Calculated properties

| Compound | Space group | System | Method | Remark | Result | experiment |
|---|---|---|---|---|---|---|
| NbFePd14 | P4/mmm | - | r2SCAN+rVV10 | - | DOS within ~0.4 eV of E_F 0.911 states/eV per atom; DOS spin polarization near E_F -12.67 %; maximum spin magnetic moment on a single atom 3.599 μ_B | - |
| Sc2CuAl | P4/mmm | neutral V_Sc defect, 32-atom cell | DFT-r2SCAN | - | average outward breathing displacement of the defect's nearest neighbours -0.036 Å; largest host-atom relaxation distance 0.695 Å | - |
| TiS2 | P63mc | atomically thin sheet, 1 layer | r2SCAN+D3(BJ) | - | VBM depth below vacuum 6.07 eV | - |
| CoV(110) surface | Pm-3m | 6.1 Å film | DFT-r2SCAN | doubtful | specific surface energy 2.82 J/m^2 | - |
| Zn3Ta2O8 | C2/c | Pd_Ta defect, 1 in 4 | DFT-HSE06 | - | computed ε(lowest unoccupied) − ε(highest occupied) 1.736 eV; M_tot per cell 1 μ_B; maximum spin magnetic moment on a single atom 0.732 μ_B | - |
| Cs3Bi2Cl9(10-11) surface | P321 | 10.8 Å film | DFT-HSE06 | - | computed band-gap energy 3.98 eV | Cs3Bi2Cl9 (Pnma): optical gap = 3.28 eV (the energy of the exciton peak, at room temperature, by spectroscopic ellipsometry, on a single crystal) |
| AsOF | P21/c | Mg_As defect, 1 in 8 | DD-r2SCANH | - | computed ε(lowest unoccupied) − ε(highest occupied) 4.303 eV; M_tot per cell 1 μ_B; maximum spin magnetic moment on a single atom 0.202 μ_B | - |
| Nb4VN5 | P-6m2 | neutral Vac_V defect, 40-atom cell, from the pure elements | DFT-r2SCAN | - | ΔE_f 3.97 eV | - |